r2SCAN+D3(BJ) predicts that CdI2-type HfSe2 (at 1 GPa) has a lattice constant a of 3.726 Å, a lattice constant c of 6.076 Å, a density of 7.649 g/cm³, a mean distance to the nearest neighbour of 2.655 Å, a shortest distance from Se to its first shell of neighbours of 2.655 Å and a longest distance from Se to its first shell of neighbours of 2.655 Å. Experimentally, HfSe2 (P-3m1) at ambient pressure has a density of 7.46 g/cm³. Experimentally, HfSe2 (octahedral coordination, P-3m1) at ambient pressure has a = 3.748, c = 6.159 Å. r²SCAN predicts that IrO2 [P42/mnm] (+2% uniaxial strain along [110]) has a lattice constant a of 4.531 Å, a lattice constant c of 3.143 Å, a density of 11.54 g/cm³, a mean distance to the nearest neighbour of 1.971 Å, a shortest distance from Ir to its first shell of neighbours of 1.952 Å and a longest distance from Ir to its first shell of neighbours of 2.006 Å. In experiments on unstrained IrO2 (P42/mnm), a = 4.498 Å (powder, X-ray diffraction) and the density is 11.7 g/cm³. r²SCAN predicts that calcite-type ZnCO3 has a lattice constant a of 4.650 Å, a lattice constant c of 14.96 Å, a density of 4.459 g/cm³, a mean distance to the nearest neighbour of 1.449 Å, a shortest distance from C to its first shell of neighbours of 1.285 Å and a longest distance from C to its first shell of neighbours of 1.285 Å. Experimentally, it has a = 4.66, c = 14.99 Å (smithsonite) and a density of 4.43 g/cm³ (smithsonite, calcite type, specific gravity). HSE06+D3 predicts that orthorhombic BFCl2 [No. 63] (remark: doubtful: two programs disagree under rVV10) has a lattice constant a of 6.288 Å. r²SCAN predicts that tetragonal zirconium silicide Zr2Si [No. 140] ((001) biaxial strain, ε = -1.6%) has a lattice constant a of 6.522 Å, a lattice constant c of 5.352 Å, a density of 6.142 g/cm³, a mean distance to the nearest neighbour of 2.759 Å, a shortest distance from Si to its first shell of neighbours of 2.676 Å and a longest distance from Si to its first shell of neighbours of 2.800 Å. Experiment gives unstrained Zr2Si (C16, I4/mcm) a density of 6 g/cm³. Experiment gives unstrained Zr2Si (CuAl2 type (C16), I4/mcm) a = 6.612, c = 5.294 Å (X-ray diffraction). r²SCAN gives trigonal lanthanum hafnium niobium oxide LaHfNbO6 [No. 163] a lattice constant a of 5.393 Å, a lattice constant c of 10.23 Å, a density of 6.526 g/cm³, a mean distance to the nearest neighbour of 2.055 Å, a shortest distance from Hf to its first shell of neighbours of 2.077 Å and a longest distance from Hf to its first shell of neighbours of 2.077 Å. r²SCAN gives tetragonal tantalum cobalt germanide TaCoGe [No. 129] a lattice constant a of 3.674 Å, a lattice constant c of 6.203 Å, a density of 12.39 g/cm³, a mean distance to the nearest neighbour of 2.467 Å, a shortest distance from Ta to its first shell of neighbours of 2.650 Å and a longest distance from Ta to its first shell of neighbours of 2.751 Å. HSE06 predicts that SnB2TiS6 [R-3] (+1% biaxial strain in the (0001) plane) has a lattice constant a of 6.040 Å, a lattice constant c of 19.36 Å, a density of 3.099 g/cm³, a mean distance to the nearest neighbour of 1.987 Å, a shortest distance from S to its first shell of neighbours of 1.815 Å and a longest distance from S to its first shell of neighbours of 1.815 Å. r²SCAN gives NiB4 [R-3m] (+2% biaxial strain in the (0001) plane) a lattice constant a of 2.961 Å, a lattice constant c of 14.78 Å, a density of 4.524 g/cm³, a mean distance to the nearest neighbour of 1.752 Å, a shortest distance from B to its first shell of neighbours of 1.681 Å and a longest distance from B to its first shell of neighbours of 2.096 Å. r²SCAN gives monoclinic CaTlSbBr2Cl4 [No. 5] a lattice constant a of 7.210 Å, a lattice constant b of 12.27 Å, a lattice constant c of 6.951 Å, a density of 3.610 g/cm³, a mean distance to the nearest neighbour of 2.769 Å and a β of the conventional cell of 92.06 °. r²SCAN predicts that n = 3 Ruddlesden–Popper Sr4Ti3O10 ((110) biaxial strain, ε = -1.6%) has a lattice constant a of 3.894 Å, a lattice constant c of 27.70 Å, a density of 5.176 g/cm³, a mean distance to the nearest neighbour of 2.086 Å, a shortest distance from O to its first shell of neighbours of 1.927 Å and a longest distance from O to its first shell of neighbours of 1.961 Å. When unstrained Sr4Ti3O10 (Ruddlesden-Popper, I4/mmm) is measured, a = 3.9, c = 28.1 Å. r²SCAN gives SrPd2In [P63/mmc] (+0.5% uniaxial strain along [11-20]) a lattice constant a of 4.614 Å, a lattice constant c of 10.27 Å, a density of 7.254 g/cm³, a mean distance to the nearest neighbour of 2.810 Å, a shortest distance from Sr to its first shell of neighbours of 3.098 Å and a longest distance from Sr to its first shell of neighbours of 3.709 Å. r²SCAN gives orthorhombic intermetallic Ni5Al [No. 65] (uniaxial strain ε = -3% along [001]) a lattice constant a of 3.565 Å, a lattice constant b of 10.64 Å, a lattice constant c of 3.399 Å, a density of 8.258 g/cm³, a mean distance to the nearest neighbour of 2.442 Å and a shortest distance from Ni to its first shell of neighbours of 2.433 Å. PBEsol predicts that orthorhombic intermetallic Pd2Ag2Ga [No. 69] has a lattice constant a of 4.077 Å, a lattice constant b of 4.089 Å, a density of 10.88 g/cm³, a mean distance to the nearest neighbour of 2.685 Å and a mean distance from Ga to its 12 nearest neighbours of 2.682 Å. r²SCAN gives monoclinic Ga5NPAs3 [No. 8] a lattice constant a of 12.64 Å, a lattice constant b of 3.827 Å, a lattice constant c of 9.333 Å, a density of 5.261 g/cm³, a mean distance to the nearest neighbour of 2.234 Å and a β of the conventional cell of 120.1 °. r²SCAN gives rhombohedral ordered In0.75Al0.25As [No. 160] a lattice constant a of 4.241 Å, a lattice constant c of 41.62 Å, a density of 5.156 g/cm³, a mean distance to the nearest neighbour of 2.568 Å, a shortest distance from In to its first shell of neighbours of 2.618 Å and a longest distance from In to its first shell of neighbours of 2.655 Å. r²SCAN gives orthorhombic hafnium zirconium niobium nitride HfZr2NbN4 [No. 47] a lattice constant a of 3.204 Å, a lattice constant b of 4.515 Å, a lattice constant c of 6.419 Å, a density of 9.117 g/cm³ and a mean distance to the nearest neighbour of 2.234 Å. HSE06 gives rhombohedral CdZn3Se2Te2 [No. 160] a lattice constant a of 4.253 Å, a lattice constant c of 42.12 Å, a density of 5.449 g/cm³, a mean distance to the nearest neighbour of 2.566 Å, a shortest distance from Te to its first shell of neighbours of 2.631 Å and a longest distance from Te to its first shell of neighbours of 2.753 Å. r²SCAN gives orthorhombic intermetallic BaCaAg2Sn2 [No. 44] ((100) biaxial strain, ε = -2.25%) a lattice constant a of 4.999 Å, a lattice constant b of 7.768 Å, a lattice constant c of 8.277 Å, a density of 6.515 g/cm³, a mean distance to the nearest neighbour of 2.975 Å and a shortest distance from Sn to its first shell of neighbours of 2.817 Å. HSE06 gives triclinic BaAg2SnS3Se [No. 1] a lattice constant a of 6.494 Å, a lattice constant b of 6.529 Å, a lattice constant c of 6.563 Å, a density of 5.074 g/cm³, a mean distance to the nearest neighbour of 2.551 Å and a mean distance from Ag to its 5 nearest neighbours of 2.803 Å. r²SCAN gives monoclinic Pd2Cl5F3 [No. 8] ((001) biaxial strain, ε = -3.6%) a lattice constant a of 9.238 Å, a lattice constant b of 7.444 Å, a lattice constant c of 7.135 Å, a density of 3.973 g/cm³, a mean distance to the nearest neighbour of 2.102 Å and a shortest distance from Pd to its first shell of neighbours of 1.868 Å. r²SCAN gives CsKNa2Te2 [P4mm] a lattice constant a of 5.211 Å, a lattice constant c of 8.449 Å, a density of 3.425 g/cm³, a mean distance to the nearest neighbour of 3.357 Å and a mean distance from Na to its 4 nearest neighbours of 3.149 Å. r²SCAN gives trigonal GaBP2 [No. 156] (uniaxial strain ε = +2% along [1-100]) a lattice constant a of 3.556 Å, a lattice constant c of 5.909 Å, a density of 3.701 g/cm³, a mean distance to the nearest neighbour of 2.084 Å, a shortest distance from B to its first shell of neighbours of 1.981 Å and a longest distance from B to its first shell of neighbours of 2.162 Å. PBEsol predicts that TiTaAl2 [P2/m] has a lattice constant a of 5.009 Å, a lattice constant b of 2.824 Å, a lattice constant c of 5.045 Å, a density of 7.094 g/cm³, a mean distance to the nearest neighbour of 2.814 Å and a β of the conventional cell of 111.9 °. HSE06 predicts that rhombohedral yttrium gallium aluminum nitride Y2Ga2AlN5 [No. 160] has a lattice constant a of 3.364 Å, a lattice constant c of 42.09 Å, a density of 5.002 g/cm³ and a mean distance to the nearest neighbour of 1.988 Å. r2SCAN+D3(BJ) gives monoclinic HfTiSe2Te2 [No. 6] a lattice constant a of 6.457 Å, a lattice constant b of 3.757 Å, a lattice constant c of 6.509 Å, a density of 6.725 g/cm³, a mean distance to the nearest neighbour of 2.654 Å and a β of the conventional cell of 90.03 °. r²SCAN predicts that In4PSb3 [R3m] has a lattice constant a of 4.523 Å, a lattice constant c of 44.38 Å, a density of 5.420 g/cm³ and a mean distance to the nearest neighbour of 2.729 Å. HSE06 gives rhombohedral rubidium gold chloride Rb2AuCl [No. 166] a lattice constant a of 4.836 Å, a lattice constant c of 24.23 Å, a density of 4.095 g/cm³ and a mean distance to the nearest neighbour of 3.405 Å. r²SCAN predicts that Ga4SnO8 [C2/m] has a lattice constant a of 12.13 Å, a lattice constant b of 3.093 Å, a lattice constant c of 9.591 Å, a density of 5.812 g/cm³, a mean distance to the nearest neighbour of 1.886 Å and a β of the conventional cell of 123.4 °. PBEsol predicts that 33R-SiC [R3m] has a lattice constant a of 3.079 Å, a lattice constant c of 83.09 Å, a density of 3.221 g/cm³, a mean distance to the nearest neighbour of 1.885 Å, a shortest distance from C to its first shell of neighbours of 1.884 Å and a longest distance from C to its first shell of neighbours of 1.894 Å. Measurements on it find a = 3.073, c = 82.94 Å (33R, hexagonal axes). Measurements on SiC (6H, P63mc) find a density of 3.21 g/cm³. HSE06 predicts that tetragonal ordered In0.4Al0.6As [No. 119] (at 1 GPa) has a lattice constant a of 4.112 Å, a lattice constant c of 29.14 Å, a density of 4.618 g/cm³, a mean distance to the nearest neighbour of 2.492 Å, a shortest distance from As to its first shell of neighbours of 2.462 Å and a longest distance from As to its first shell of neighbours of 2.606 Å. r2SCAN+D3(BJ) predicts that CN2OS2 [P212121] (at 2 GPa) has a lattice constant a of 3.925 Å, a lattice constant b of 9.232 Å, a lattice constant c of 10.20 Å, a density of 2.159 g/cm³, a mean distance to the nearest neighbour of 1.406 Å and a shortest distance from O to its first shell of neighbours of 1.466 Å.